DFT results

We ran BLYP on CuLa3O2S3 (Pnma) and found that its volume is 21 Å³/atom. In the lab, it shows a volume of 19.20 Å³/atom (diffraction).

When Bi4GeTe7 (P-3m1) is calculated with r²SCAN+D4, the energy of formation is -0.2 eV/atom. As measured, it has a formation enthalpy of -191 kJ/mol (quantitative DTA).